Calculated properties

Q: What does r²SCAN give for PtS (space group P4₂/mmc)?
A: The average volume per atom is 18.7 Å³ per atom.
In the lab, PtS (P42/mmc) shows a volume of 18.36 Å³/atom (diffraction).

Task: estimate the GGA-PBE result for the (11-20) face of ZnHfO₃ (space group R3c) (film 10.6 angstroms in thickness) (remark: doubtful: it includes the strain energy of another functional's geometry).
Answer: specific surface energy 1.45 J m⁻²